Calculated properties

## ZrPt6Ag [P4/mmm, No. 123]
PET-OMat-S (machine-learned potential) results
volume: 16 Å³ per atom

## BaPtPb3 [I4mm, No. 107]
GGA-PBEsol results
volume: 29 Å³ per atom

## ordered Sn0.75Ge0.25O2 [Immm, No. 71]
PET-OMat-S (machine-learned potential) results
volume: 12 Å³ per atom

## RuPd3 [Pm-3m, No. 221]
r²SCAN results
volume: 15 Å³ per atom

## Y2HfTaZn12 [P-6m2, No. 187]
r²SCAN results
volume: 16 Å³ per atom

## BaCo2GaAs [Cmme], no spin
GGA-PBEsol results
volume: 19 Å³ per atom

## Pb3Sn2CdTe6 [C2/m, No. 12]
SOGGA11 results
volume: 31 Å³ per atom

## perfluoropentacene [P21/c, No. 14]
PET-MAD-S 1.6+D3(BJ) (machine-learned potential) results
volume: 11 Å³ per atom
lab value: volume = 11.07 Å³/atom (173 K, diffraction)